Calculated properties

We ran WC on TaPtAl2 (I4/mmm) and found that its density of states within about 0.2 eV of the Fermi energy is 0.578 states/eV per atom and its Fermi-surface average of v_F is 3.575 10⁵ m/s.
We ran DFT (PBE) on AgGaTe2 (C2/m) (remark: doubtful: it relaxed to a cell whose proportions differ from the given one's by over 8%) and found that its V/N is 25 Å³ per atom. As measured, AgGaTe2 (I-42d) has a volume of 29.51 Å³/atom (diffraction).